hybrid DFT (HSE06) run on SrW₂O₇ (P-1, no. 2) finished: calculated direct gap Eg^dir = 3.97 eV
RPBE run on La4NiBi3S (R3m), (01-18) surface finished: energy of hydrogen adsorption with the revised Perdew–Burke–Ernzerhof (RPBE) functional = -0.24 eV
DFT (r2SCAN) run on BaLaLuRuSiO₃ (P4/nmm, no. 129) finished: D_calc = 7.46 g/cm3, decomposition energy (negative if stable) = 13 meV/atom, energy of cohesion = 6.33 eV/atom, density of states at the Fermi level = 0.17 per eV per atom
hybrid DFT (HSE06) run on CuAlSn₂As₄ (I-4, no. 82) finished: calculated direct gap Eg^dir = 0.61 eV, calculated band gap with SOC = 0.51 eV
DFT (r2SCAN) run on orthorhombic NdNiO₃ finished: atomic volume = 11 Å3/atom; vs lab value: volume = 11.03 Å³/atom (diffraction)
r2SCAN+U+rVV10 run on Co4(HPO2Cl)(H2PO2)3Cl4·4H2O (P1) finished: atomic volume = 12 Å3/atom
band alignment in G0W0 (on r2SCAN's bands) run on (210) alpha-zirconium tungstate surface (remark: a learned potential puts a cut that couldn't be used 0.22 J/m² lower) finished: IP (G0W0) = 9.81 eV, EA (G0W0, most stable surface) = 3.80 eV
DFT (r2SCAN) run on TiNbTc (I4mm, no. 107) finished: atomic volume = 16 Å3/atom
DFT (r2SCAN) run on CaGa₆ (P4/mmm, no. 123) finished: ΔHf = -0.3 eV/atom
r2SCAN+rVV10 for the defects, against the other code's G0W0 band edges run on LiAl₂O₂N (Cmc2₁, no. 36) finished: p-type doping limit above the G0W0 VBM = 2.78 eV, E_CBM(G0W0) − EF at the n-type doping limit = 0.49 eV
r2SCAN+rVV10 run on MoSb₁₂As₁₁Te₃₅I (Pm, no. 6) (remark: the magnetic order is undecided) finished: total magnetic moment per atom = 0.0 μ_B/atom
DFT (r2SCAN) run on ScPt5Ga2 (P4/mmm) finished: B0 = 208 GPa